Calculated properties

Experiment gives PbTiO3 (tetragonal perovskite, P4mm) a bulk modulus of 82.4 GPa (298 K, Birch-Murnaghan fit with K0' fixed at 4, high-pressure X-ray diffraction). When cubic lead(II) titanate is calculated with PET-MAD-S 1.6 (machine-learned potential), the bulk modulus is 176 GPa. When HfZrN$_2$ (P4/mmm) is calculated with PBEsol, the bulk modulus is 277 GPa. When HgO (Pnma) is measured, the bulk modulus is 44 GPa. We ran PBE on mercury monoxide (HgO) (R3m) and found that its bulk modulus is 80 GPa. When WTaAl$_{10}$ (P312) is calculated with EAM (force field), the bulk modulus is 70 GPa. We ran r2SCAN+rVV10 on CuAu-type InGaAs$_2$ and found that its bulk modulus is 66 GPa. We ran PBE on MgIn3 (P4/mmm) (started as Cmmm) and found that its bulk modulus is 36 GPa. We ran PET-OMAD-S (machine-learned potential) on CdZnTe$_2$ (P3m1) and found that its bulk modulus is 43 GPa. We ran MACE-MPA-0 (machine-learned potential) on AgCu$_3$Ni$_2$Sn$_2$ (Amm2) and found that its bulk modulus is 110 GPa. When Fe$_2$PdPtNi$_4$ (Pmm2) is calculated with PET-OMat-S (machine-learned potential), the bulk modulus is 129 GPa. When ZrGe$_3$Si$_2$N$_8$ (C2) is calculated with PET-MAD-S 1.6 (machine-learned potential), the bulk modulus is 189 GPa. Experimentally, CdSe (P63mc) has a bulk modulus of 53 GPa. When zinc-blende cadmium(II) selenide (F-43m) is calculated with PET-OMAD-S (machine-learned potential), the bulk modulus is 51 GPa. When AuPd$_3$ (Pm-3m) (in the unit cell of AuAg$_3$) is calculated with PBEsol, the bulk modulus is 110 GPa. When awaruite (Ni$_3$Fe) is calculated with PBEsol, the bulk modulus is 226 GPa. When FeGa$_4$ (Im-3m) is calculated with PET-OMat-S (machine-learned potential), the bulk modulus is 88 GPa. Experiment gives Ir (Fm-3m) a bulk modulus of 360 GPa (fcc, powder, 298 K, XRD compression EoS fit). When iridium (Ir) is calculated with AM05, the bulk modulus is 392 GPa. When MgAg2 (Fd-3m) is calculated with vdW-DF, the bulk modulus is 61 GPa. We ran MACE-MPA-0 (machine-learned potential) on AlB4N4P (R3m) and found that its bulk modulus is 242 GPa. We ran LDA on Al$_4$Se$_3$S (P3m1) and found that its bulk modulus is 32 GPa. When SnSi$_3$ (P3m1) is calculated with GFN1-xTB (tight binding), the bulk modulus is 74 GPa. When HfZrSi$_2$O$_8$ (C2/m) is calculated with PBE+D3(BJ), the bulk modulus is 66 GPa. When indium(II) sulfide (InS) (P-6m2) is calculated with PBE+D3(BJ), the bulk modulus is 30 GPa. When BiTaF$_8$ (Cmmm) is calculated with PET-MAD-S 1.6+D3(BJ) (machine-learned potential), the bulk modulus is 54 GPa. Experimentally, unstrained LaSe (Fm-3m) has a bulk modulus of 74 GPa. When lanthanum monoselenide (LaSe) (Fm-3m) (in the unit cell of LaS) is calculated with PBE, the bulk modulus is 113 GPa. We ran PET-MAD-S 1.6 (machine-learned potential) on K$_6$CdCl$_8$ (Fm-3m) and found that its bulk modulus is 18 GPa. We ran SevenNet-0+D3(BJ) (machine-learned potential) on Ga5PAs4 (R3m) and found that its bulk modulus is 67 GPa. When ZrC (rock salt, Fm-3m) is measured, the bulk modulus is 223.1 GPa (single crystal, from stiffness constants). We ran r2SCAN+rVV10 on zirconium(IV) carbide (ZrC) (P6$_3$/mmc) and found that its bulk modulus is 231 GPa. When Mn2Fe3CoNi4 (P4mm) is calculated with MACE-MPA-0 (machine-learned potential), the bulk modulus is 131 GPa. We ran PBE on Ni3Pt (Pm-3m) (on the lattice of Ni3Fe) and found that its bulk modulus is 320 GPa. When Sc$_2$InAlO$_6$ (P-6m2) is calculated with SevenNet-l3i5 (machine-learned potential), the bulk modulus is 168 GPa. Experimentally, AlAs (zincblende, F-43m) has a bulk modulus of 77 GPa. We ran PBEsol on B1 aluminium arsenide and found that its bulk modulus is 90 GPa. When HfNb$_3$Si$_3$Ge (Pm) is calculated with MACE-MPA-0 (machine-learned potential), the bulk modulus is 183 GPa. In the lab, NbC (Fm-3m) shows a bulk modulus of 281 GPa (powder, synchrotron X-ray diffraction in a diamond anvil cell to 38 GPa). We ran PBEsol on columbium carbide (NbC) (P6$_3$/mmc) (in the unit cell of NbN) and found that its bulk modulus is 395 GPa.